Calculated properties

Task: estimate the rev-vdW-DF2 result for an atomically thin sheet of tungstenite (tungsten disulfide) (space group P6_3/mmc, no. 194) (4 layers thick).
Answer: ionization potential 5.4 eV
Measurements on WS2 (R3m) find an ionisation energy of 5.74 eV (film, 1 layer).

Q: What does r²SCAN give for rhombohedral CoNiGe2Si2 (space group R3m, no. 160)?
A: The density of states within about 0.4 eV of the Fermi level is 0.221 states/eV per atom.

Task: estimate the MACE-MPA-0 (machine-learned potential) result for zinc-blende aluminum phosphide.
Answer: volume 21 Å³/atom

Q: What does PBEsol give for the rhombohedral In2NAs (11-20) surface (space group R3m, no. 160) (thickness t = 3.9 Å)?
A: The mean distance to the nearest neighbour is 2.200 Å, the distance between the film's outermost nuclei is 3.079 Å and the shortest distance between two atoms is 2.067 Å.